Simulation summary

We ran HSE06 on the (010) surface plane of monoclinic ZrRb₂Cl₄Br₂ (C2/m, No. 12) (7.2 Å thick layer) and found that its calculated smallest direct gap is 4.617 eV. As measured, bulk ZrRb2Cl4Br2 (alloy, Fm-3m) has an optical gap of 3.78 eV (optical band gap).
We ran LDA on a two-dimensional (2D) nanosheet of triclinic Si₂Te₂I (P1̄, No. 2) (layer count 2) and found that its calculated smallest direct gap is 1.728 eV.
When the (112̄0) surface plane of trigonal SrGeTeO₆ (P312, No. 149) (10.2 Å thick layer) is calculated with HSE06, the calculated smallest direct gap is 3.658 eV.
We ran PBEsol on the (110) surface plane of orthorhombic HgSr₂AsSb (Cmc2₁, No. 36) (8.8 Å thick layer) and found that its calculated smallest direct gap is 0.519 eV.
We ran HSE06 on the (100) surface of TlAlPo2 (I4/mcm) (8.6 Å film) and found that its calculated smallest direct gap is 1.145 eV.
When the (010) surface of Mg2TaN3 (C2/m) (4.6 Å film) is calculated with HISS+SOC, the calculated smallest direct gap is 0.836 eV.
We ran GW (G0W0 from r2SCAN) on a two-dimensional (2D) nanosheet of orthorhombic SnZrSe₄ (Cmc2₁, No. 36) (1-layer slab) and found that its calculated smallest direct gap is 2.127 eV.
When the (010) surface plane of orthorhombic TeO₂ (Fdd2, No. 43) (7.9 Å thick layer) is calculated with HSE06, the calculated smallest direct gap is 5.002 eV. In experiments on bulk TeO2 (alpha-TeO2 (paratellurite), P41212), the smallest direct gap is 3.79 eV (powder, diffuse reflectance spectroscopy).
When a (001) slab of ZrLu₂O₅ (film thickness ~11 Å, plane indexed on the ordered lattice, Y replacing the outermost Lu atoms) is calculated with HSE06, the calculated smallest direct gap is 4.481 eV.
We ran HSE06+D3 on rhombohedral CBiO₃ (R3̄m, No. 166) and found that its calculated smallest direct gap is 2.732 eV.
When Hf3Zr2S4Se6 (Cm) is calculated with rVV10, the calculated smallest direct gap is 0.559 eV.
We ran HSE06 on tetragonal MoRh₂O₆ (P4₂/mnm, No. 136) (remark: doubtful) and found that its calculated smallest direct gap is 0.742 eV.
We ran HSE06 on the (101) surface plane of tetragonal Mg₂GeSe₄ (I4̄2m, No. 121) (5.2 Å thick layer) and found that its calculated smallest direct gap is 3.424 eV. Experimentally, bulk Mg2GeSe4 (orthorhombic, Pnma) has a band gap of 2.02 eV (single crystal).
When the (110) surface plane of tetragonal ordered Sr₀.₇₅Ca₀.₂₅S (P4/mmm, No. 123) (11.8 Å thick layer) is calculated with r2SCAN+D3(BJ)-ATM, the calculated smallest direct gap is 2.928 eV.
We ran HSE06 on cubic IrFr₃F₆ (Fm3̄m, No. 225) and found that its calculated smallest direct gap is 3.808 eV.
We ran r2SCAN on the (010) surface plane of monoclinic Tl₃AgTe₂ (P2₁/c, No. 14) (11.1 Å thick layer) and found that its calculated smallest direct gap is 1.105 eV.
When the (110) surface plane of cubic PbRa₂TeO₆ (Fm3̄m, No. 225) (6.2 Å thick layer) is calculated with HISS, the calculated smallest direct gap is 4.415 eV.
We ran HSE06 on the (010) surface plane of orthorhombic CsI₂Br (Pnma, No. 62) (13.1 Å thick layer) and found that its calculated smallest direct gap is 2.998 eV.
When a two-dimensional (2D) nanosheet of monoclinic TeSe₂ (C2/m, No. 12) (1-layer slab) is calculated with r2SCAN+rVV10, the calculated smallest direct gap is 2.051 eV.
We ran HSE06 on monoclinic AuSrSbTe₃ (P2₁/m, No. 11) and found that its calculated smallest direct gap is 0.847 eV.
When orthorhombic Ag₂SiS₃ (Cmc2₁, No. 36) is calculated with HSE06, the calculated smallest direct gap is 2.845 eV and the hole mass (harmonic mean over directions) is 0.837 m_e.
When the (100) surface of AgCuAl2Te4 (I-42m) (6.1 Å film) is calculated with HSEsol, the calculated smallest direct gap is 1.441 eV.
We ran LDA on the (010) surface plane of monoclinic TaLi₃O₄ (C2/m, No. 12) (7.6 Å thick layer) and found that its calculated smallest direct gap is 1.946 eV. In experiments on bulk TaLi3O4 (alloy, Fm-3m), the smallest direct gap is 4.95 eV (diffuse reflectance).
When a (100) slab of ZrBaN₂ (film thickness ~10 Å) is calculated with PBEsol, the calculated smallest direct gap is 1.317 eV.
When the (110) surface plane of triclinic SnCsS₃ (P1̄, No. 2) (14.4 Å thick layer) is calculated with r2SCAN+rVV10+SOC, the calculated smallest direct gap is 2.302 eV. In the lab, bulk SnCsS3 (triclinic, P-1) shows a band gap of 2.44 eV.
When the (100) surface plane of tetragonal AlGaSrSe₄ (P4/nbm, No. 125) (11.5 Å thick layer) is calculated with PBEsol, the calculated smallest direct gap is 2.152 eV.
We ran HISS on the (100) surface plane of Rh2O3(II)-type Ga₂O₃ (3.7 Å thick layer) and found that its calculated smallest direct gap is 4.576 eV. Experiment gives bulk Ga2O3 (β, C2/m) a smallest direct gap of 4.9 eV (ARPES).
We ran LDA on LaSeF (P63/mmc) and found that its calculated smallest direct gap is 1.649 eV. In the lab, LaSeF (P63/mmc) shows a band gap of 2.81 eV (powder, diffuse reflectance).
When the (100) surface plane of orthorhombic UNa₂O₄ (Pbam, No. 55) (5.7 Å thick layer) is calculated with HSE06, the calculated smallest direct gap is 4.048 eV.
When the (010) surface plane of monoclinic Al₄InAs₂Sb₃ (Cm, No. 8) (6.4 Å thick layer) is calculated with HSE06, the calculated smallest direct gap is 1.017 eV.
We ran HISS on the (010) surface plane of tetragonal AgCs₂Cl₇ (I4/mmm, No. 139) (11.3 Å thick layer) and found that its calculated smallest direct gap is 2.193 eV.
When the (010) surface plane of monoclinic LaCO (C2/m, No. 12) (5.9 Å thick layer) is calculated with HSE06@PBE, the calculated smallest direct gap is 4.441 eV.